Task: estimate the HSE06 result for Ge on Al's site in AlSb (space group F-43m) (with the pure elements as reservoirs) (remark: not checked against measurements).
Answer: formation energy with Fermi level in mid gap 1.28 eV, most stable charge with Fermi level in mid gap 1 e, formation energy with Fermi level at valence band top (charge +1) 0.40 eV, formation energy with Fermi level at valence band top (charge 0) 1.59 eV and formation energy with Fermi level at valence band top (charge -1) 3.13 eV

Q: What does transition-state theory on RPBE//r2SCAN+rVV10 give for the etch step (*Si)2(*SiH)Si(OH) + H2O(g) → (*Si)2Si(OH)2 + *SiH2 (H2O breaking the Si-Si dimer bond) on Si(100)-(2×1), with one H on each dimer atom (1.18 nm² cell) (remark: r2SCAN+rVV10 missed its lab check on barriers)?
A: The log10 of the rate of crossing the barrier in s⁻¹ (from the gas at 1 Torr, per free site, 25 °C) is -22.2, the log10 of the rate of crossing the barrier in s⁻¹ (from the gas at 1 Torr, per free site, 250 °C) is -11.7 and the log10 of the rate of crossing the barrier in s⁻¹ (from the gas at 1 Torr, per free site, 600 °C) is -6.0.

Q: What does r2SCAN on HSE06 geometries give for the N_O–V_O pair in tetragonal germanium(IV) oxide (charge +2, spin 1/2, about C2v symmetry, nucleus: O with 3 Ge at 1.76 to 1.90 Å, 2.99 Å from the atom with the most spin, mean of 2 alike)?
A: The quadrupole coupling eQVzz/h of ¹⁷O is 7.57 MHz and the net spin on the atom (in its Voronoi cell) is -0.002 electrons.

Task: estimate the rev-vdW-DF2 result for CH₃N(CH₃)CHCHN(CH₃)CH₃* + O* -> CH₃N(CH₃)CHCN(CH₃)CH₃* + OH* on Co (0001) (remark: not checked against measurements).
Answer: reaction energy (each species adsorbed separately) -0.01 eV

Task: estimate the B2GP-PLYP-D3(BJ)//ωB97X-D3(BJ) result for gaseous GaHI2 (name: hydridodiiodogallium) (remark: not checked against measurements; probably a little low, as the bonds to iodine come out too short).
Answer: vertical electron affinity 0.41 eV and anion vertical detachment energy 2.46 eV

Q: What does ωB97M-V//ωB97X-D3(BJ) give for the electron-attachment-induced cleavage of vapor-phase InCl₂(NSi₂H₆) into neutral InCl(NSi₂H₆) and the atomic chlorine anion (remark: not checked against measurements)?
A: The thermochemical threshold energy at 0 K is 0.24 eV.

Task: estimate the r2SCAN result for Ca2Pd3Ge (space group R-3m) (r2SCAN structure).
Answer: mean Fermi velocity 7.27 ×10⁵ m/s

Q: What does r2SCAN give for Fᵢ in iridium(IV) oxide (IrO₂) (space group P4₂/mnm) (ground-state configuration, F adjacent to 2 Ir and 6 O)?
A: The shortest F-Ir distance is 1.95 Å, the shortest F-O distance is 2.12 Å and the distance of F from the nearest ideal O site is 1.53 Å.

Task: estimate the PBEsol ΔSCF on r2SCAN+rVV10 geometries result for a Cl atom (in Cl2HHfO; bonded to Hf; accepting an H bond from O; Cl-Hf 2.43 Å) of the adsorbed product of the step O-HfCl3* + H2O → O-HfCl2(OH)* + HCl (earlier: HfCl4 binds at O-H and loses Cl as HCl) on hydroxylated α-Al2O3(0001), with 15.3 bridging OH per nm² (coverage 0.73 per nm²) (remark: its lab check passed, but had no case like this; the product may have lower forms).
Answer: core-level Cl 2p3/2 binding energy (from the vacuum level of the adsorbate-free surface, calibrated to one measured line) 203.07 eV

Q: What does r2SCAN+rVV10 give for the etch step (*Ge)(*GeH)(*Si)SiH + H2O(g) → (*Ge)(*Si)SiH(OH) + *GeH2 (H2O breaking the Si-Ge dimer bond) on Si₀.₅Ge₀.₅(100)-(2×1), with one H on each dimer atom (Si site with initial d(Si–H) = 1.49 Å, d(Si–Si) = 2.36 Å, d(Si–Ge) = 2.40, 2.45 Å, 1.22 nm² supercell) (remark: one random arrangement of the alloy)?
A: The zero-point correction to the activation barrier (from the adsorbed state) is 0.00 eV, the zero-point correction to the transition-state energy (relative to the separated reactants) is 0.05 eV, the zero-point correction to the adsorption energy before reaction is 0.05 eV and the zero-point correction to the reaction energy (from the separated reactants to the product) is 0.00 eV.

Q: What does LAK on r2SCAN geometries give for an O atom (bonded to 5 Zn at 1.98 to 2.38 Å) in amorphous indium zinc oxide with an atomic In:Zn ratio of 1:5 (non-defective cell, melt-quench realization 1) (remark: such values missed their lab check; a learned potential made the glass)?
A: The quadrupole coupling C_Q of ¹⁷O is -1.96 MHz.

Q: What does CCSD(T)//ωB97X-D3(BJ) give for SiH₃Cl + SiH₄ → Si₂H₆ + HCl (silylation, gas phase) (remark: not checked against measurements)?
A: The activation enthalpy at 298 K (from separated reactants, singlet path) is 250.5 kJ/mol.

Task: estimate the r2SCAN result for Th at the coincidence interface of Ir(111) with cubic (3C) SiC(111) terminated by Si (on the most strongly compressed Ir site, 0.77 nm²/solute, 4:3 matched surface cells, rotated 30°, SiC strained by 1.9%/1.9%) (remark: not checked against measurements; an idealized interface, with no sites tried inside the SiC).
Answer: segregation energy from a substitutional site in bulk Ir (negative if bound) -0.63 eV

Task: estimate the transition-state theory on rev-vdW-DF2//r2SCAN+rVV10 result for MoO2Cl2 adsorbed on a full inhibitor layer of butylamine (bound by BuNH2 → C4H10N* + ½ H2; 5.9 per nm²) on bare (110) face of molybdenum (lateral cell area: 1.54 nm²) (remark: not checked against measurements; it binds more strongly between the inhibitors; the adsorbed precursor is ionized, so this holds only at about one per cell; with estimated vibrations).
Answer: Arrhenius activation energy of molecular desorption (400 °C) 0.48 eV, log10 of the rate constant of molecular desorption in s⁻¹ (250 °C) 11.8 and log10 of the rate constant of molecular desorption in s⁻¹ (400 °C) 12.8

As measured, AlBr3 (P21/c) has a volume of 34.16 Å³/atom (293 K, diffraction).
Task: estimate the rev-vdW-DF2 result for aluminium tribromide (AlBr₃) (space group P2₁/c).
Answer: volume 33 Å³/atom

Q: What does HSE06 on r2SCAN geometries give for an In atom (neighbours O at 2.06, 2.07, 2.10, 2.30 and 2.34 Å; nearest metal Ga at 3.08 Å; 5.64 Å from the defect) at an O vacancy (charge +1; the missing O was bonded to 1 In and 2 Zn; nearest metals Zn at 2.0 Å, Zn at 2.3 Å, In at 2.3 Å, Ga at 3.3 Å and Ga at 3.5 Å) in amorphous In-Ga-Zn oxide (In:Ga:Zn = 1:1:2) (remark: a learned potential made the glass; it may ionize in a larger cell; this form is never the stable one in HSE06)?
A: The net s spin on the atom (in its PAW sphere) is 0.004 electrons, the net p spin on the atom (in its PAW sphere) is 0.001 electrons and the net d spin on the atom (in its PAW sphere) is 0.000 electrons.

Q: What does rev-vdW-DF2 on r2SCAN+rVV10 geometries give for the reaction Si-O + HF → Si-F + H-O of one molecule with one Si-O bond in amorphous Si₄₄O₆₆ cell representing SiOₓ at x = 1.5 (at one 1.65 Å bond picked for a low product, with the attacked Si bonded to 2 O and 2 Si, and the leaving O to 2 Si at an angle of 153° to the bond) (remark: not checked against measurements; the glass is a bond-switching model)?
A: The energy of the molecule beside the bond before it reacts (relative to the free gas and the empty glass) is -0.35 eV.

Task: estimate the PBEsol result for polar orthorhombic (Pca21) HfO2 with Nb on 3.12% of the cation sites and N on 1.56% of the anion sites (stress-free, one quasi-random Hf31NbO63N cell, lowest unconstrained path found for polarization reversal in 32 formula units) (remark: not checked against measurements).
Answer: switching barrier 58.6 meV per formula unit

Q: What does RPBE//rev-vdW-DF2 give for the reaction Ru(cymene)(chd)* + O* → Ru(cyclo[C(CH(CH2)(CH3))CHCHC(CH3)CHCH])(chd)* + OH* on Ru(10-15) precovered with 5.9 O per nm² (1.69 nm² cell, chd: 1,3-cyclohexadiene, cymene: p-cymene) (remark: the layer rearranges into a higher form than its reference, and a lower one may exist; the search may have missed a lower arrangement of the layer; the clean surface's cell may differ in width)?
A: The energy of the transition state less that on the clean surface, both relative to the gas is 3.32 eV.

Q: What does r2SCAN with HSE06 band edges give for interstitial Cu in wurtzite ZnO (space group P63mc) (remark: a lower state may be missing; less sure for a partly filled d or f shell; the host's gap may be too narrow)?
A: The transition level above valence band (+2/+1) is 0.50 eV and the transition level below conduction band (+2/+1) is 2.04 eV.

Task: estimate the LAK on r2SCAN geometries result for GaN (hexagonal, P63mc) with 6.25% Be occupancy on the Ga site (2.7×10²¹ cm⁻³) (periodically repeated neutral dopants, lattice constants fixed at the undoped r2SCAN values, no SOC) (remark: not checked against measurements).
Answer: dopant scattering potential for holes (rms matrix element times cell volume, between states 0.61 Å⁻¹ apart and 0.17 eV from the band edge) 20 eV Å³

Q: What does rev-vdW-DF2//r2SCAN+rVV10 give for the reaction Zr(acac)3* + F* → Zr vacancy + ZrF(acac)3(g) at a top Zr atom (originally bonded to already come out onto the surface, 6.4 Å from its site, and has 6 F) on fluorinated monoclinic ZrO₂(1̄11) surface at a F coverage of 18.0 nm⁻² (for a reconstructed variant of the surface, lateral cell area 1.33 nm²) (remark: not checked against measurements; includes a rearrangement of the surface; the surface has many rebuilt forms, and lower ones may exist; the surface is metastable, as it has a lower form)?
A: The desorption energy of the etch product is 3.13 eV.

Q: What does DLPNO-CCSD(T)/CBS//B3LYP-D4 plus ωB97M-V/SMD solvation with no outer waters give for the complexation equilibrium [AlF(H₂O)₅]²⁺ + F⁻ ⇌ [AlF₂(H₂O)₄]⁺ + H₂O in water (remark: the same calculation in ωB97M-V/SMD missed its lab check; the method's mean absolute error on like measurements is 9.5 log units)?
A: The log10 of the binding constant at 25 °C is 25.6.

Q: What does HSE06 on r2SCAN geometries (VASP) give for phosphorus at a substitutional arsenic site at the extrinsic stacking fault on the (111) plane in gallium monoarsenide (GaAs) (space group F4̄3m) (charge state 0, relative to its bulk site) (remark: not checked against measurements)?
A: The site energy (1.2 Å from the fault's middle towards the cation face, in cubic stacking) is -0.001 eV and the site energy (2.0 Å from the fault's middle towards the anion face, in hexagonal stacking) is 0.006 eV.

Q: What does rev-vdW-DF2 give for bond scission in SiClI₂* yielding SiClI* + I* on Si-terminated TiSi(210) (axes chosen so that b < c < a) (remark: not checked against measurements)?
A: The reaction energy (each species adsorbed separately) is -0.17 eV.

Q: What does HISS give for interstitial C in β-Si3N4 (space group P63/m) (net spin 2 μB at charge 0 and 1 μB at charge -1) (remark: such values missed their lab check)?
A: The relaxation energy (charge 0, from the geometry of charge -1) is 1.72 eV, the Huang Rhys factor (charge 0, from the geometry of charge -1) is 36, the effective phonon energy (charge 0, along the 0/-1 configuration coordinate) is 44 meV, the relaxation energy (charge -1, from the geometry of charge 0) is 1.39 eV, the Huang Rhys factor (charge -1, from the geometry of charge 0) is 21 and the effective phonon energy (charge -1, along the 0/-1 configuration coordinate) is 60 meV.

Task: estimate the B3LYP-D4/C-PCM result for the first intermediate in the aqueous cleavage of the Si-O bond of Si(OH)2-O in the ring Si(OH)2O(SiH2O) (a cluster model of strained SiO2) by OH⁻ (3 further explicit waters, etchant at 1 mol/L, associative path; at this point: adduct).
Answer: Si-O distance (bond to the leaving group) 1.832 Å

Task: estimate the r2SCAN+rVV10//rev-vdW-DF2 result for the reaction NH2CH2CH2NH* → NH2CH2CH2N* + H* on Al/Ni-terminated NiAl(110) (remark: not checked against measurements).
Answer: reaction energy (each species adsorbed separately) -0.33 eV

Task: estimate the ωB97X-D3(BJ) result for the gas-phase reaction CH3CH2SH + SiH(NH2)3 → H2 + Si(NH2)3(SCH2CH3) (second reactant: a molecular model of a hydride on nitride; surface modeled: silicon nitride).
Answer: H-S distance (reacting bond in the first reactant) 1.34 Å, H-S Mayer bond order (reacting bond in the first reactant) 0.97, Si-H distance (reacting bond in the second reactant) 1.49 Å, Si-H Mayer bond order (reacting bond in the second reactant) 0.95 and Hirshfeld charge on the Si in the second reactant 0.42 e

Task: estimate the r2SCAN+rVV10 result for one CO2 molecule in non-crystalline SiCN hydrogenated to 21 at.% H (cell formula Si₄₆N₃₂C₂₆H₂₈) (at the bottleneck of one simulation cell, in a ring of 10 Si, 6 C and 4 N atoms, centered 1.66 Å from the nearest atom of the unperturbed glass, shortest contact O–H 2.18 Å) (remark: the glass is a bond-switching model; for the intact gas, which may also react with the glass).
Answer: length of the hop over the barrier 2.8 Å, largest net move of an atom of the glass in the hop over the barrier 0.4 Å, barrier of that single hop from its shallower side (at coarser settings) 0.29 eV and barrier of that single hop from its deeper side (at coarser settings) 0.73 eV

Task: estimate the rev-vdW-DF2 result for the clean GaN(101̄0) surface with an adsorbed Rh_4 cluster (putative global minimum, unreacted with the surface) (remark: the same calculation in r2SCAN+rVV10 missed its lab check; a larger cell may hold a lower, longer shape).
Answer: binding energy per atom against isolated adatoms (positive if bound) 0.99 eV, energy to detach one atom as an isolated adatom 1.19 eV, energy per atom relative to the bulk metal 1.69 eV, binding energy per atom against free atoms (positive if bound) 4.42 eV and energy to split into adsorbed clusters of 2 and 2 atoms 0.73 eV

Q: What does r2SCAN give for wurtzite GaN alloyed with Sc at 33.3% of the cation sites ((0001) film, -2% biaxial strain, Ga₃₂Sc₁₆N₄₈ SQS cell, homogeneous polarization switching via the h-BN-like structure)?
A: The spontaneous polarization (half the charge switched along c) is 126.4 μC/cm².